* tetragonal La₂CoRhN (P4/mmm): r²SCAN volume per atom 19 Å^3/atom
* orthorhombic K₂MnBr₂Cl₂ (Immm): r2SCAN+U+rVV10 volume per atom 28 Å^3/atom
* monoclinic Pa₂SnS₆ (C2/c): r2SCAN+rVV10 volume per atom 28 Å^3/atom
* orthorhombic Zr₂Mn₃ (Fdd2): r²SCAN volume per atom 18 Å^3/atom
* CuZnSi4O10 (P4/ncc): r2SCAN+U volume per atom 12 Å^3/atom
* Ba2Pd17 (R-3m): r²SCAN volume per atom 18 Å^3/atom
* orthorhombic Ac₃PuO₇ (Cmcm): r2SCAN+U volume per atom 18 Å^3/atom
* monoclinic Ca₂BiInO₆ (P2₁/c): r²SCAN volume per atom 13 Å^3/atom
* BiTeO4 (C2/c): r²SCAN volume per atom 15 Å^3/atom
* monoclinic C₂H₄N₈O₂Rb₂ (P2₁/c): r2SCAN+rVV10 volume per atom 12 Å^3/atom
* tetragonal Y₅InGa₂ (I4/mcm): r²SCAN volume per atom 27 Å^3/atom
* monoclinic BaNiGa (C2/m): r2SCAN+rVV10 volume per atom 26 Å^3/atom
* orthorhombic V₆ZnAl₅ (Immm): r²SCAN volume per atom 15 Å^3/atom
* KAgZrTeSeS (P21/m): r2SCAN+rVV10 volume per atom 26 Å^3/atom
* monoclinic K₅USe₅ (C2/m): r2SCAN+rVV10 volume per atom 34 Å^3/atom
* CaAg2F12 (P-4m2): r2SCAN+rVV10 volume per atom 15 Å^3/atom
* orthorhombic CsFeF₃ (Cmmm): r2SCAN+U volume per atom 16 Å^3/atom [measured: CsFeF3 (P63/mmc): volume = 16.31 Å³/atom (diffraction)]
* orthorhombic La₄Au₃Zn (Pmm2): r²SCAN volume per atom 28 Å^3/atom
* trigonal Sr₆IrAg (P3̄1c): r²SCAN volume per atom 44 Å^3/atom
* monoclinic La₂CuAu (P2₁/m): r²SCAN volume per atom 27 Å^3/atom
* CrPt5P (P4/mmm): r²SCAN volume per atom 15 Å^3/atom
* orthorhombic BaMgAgAl₂ (Imm2): r²SCAN volume per atom 25 Å^3/atom
* tetragonal ScMgSn₄ (I4/mcm): r²SCAN volume per atom 25 Å^3/atom
* tetragonal Ti₂Sn (I4/mmm): r²SCAN volume per atom 18 Å^3/atom [measured: Ti2Sn (P63/mmc): volume = 17.81 Å³/atom (diffraction)]
* monoclinic RbNa₃Tl₂I₆ (C2/m): r2SCAN+rVV10 volume per atom 38 Å^3/atom
* orthorhombic NbMnGe (Pnma): r²SCAN volume per atom 15 Å^3/atom [measured: NbMnGe (P-62m): volume = 14.94 Å³/atom (diffraction)]
* cubic MgHfCoNi (F4̄3m): r²SCAN volume per atom 15 Å^3/atom
* tetragonal FePd₄Au₃ (P4/mmm): r²SCAN volume per atom 16 Å^3/atom
* orthorhombic SrAg₆Zn₆ (Immm): r²SCAN volume per atom 17 Å^3/atom
* monoclinic Ba₂AuZn₆Ga (C2/m): r²SCAN volume per atom 23 Å^3/atom
* RhPt3Ge2 (Pmc21): r²SCAN volume per atom 15 Å^3/atom
* monoclinic NaTlCdTe₂ (C2/m): r2SCAN+rVV10 volume per atom 33 Å^3/atom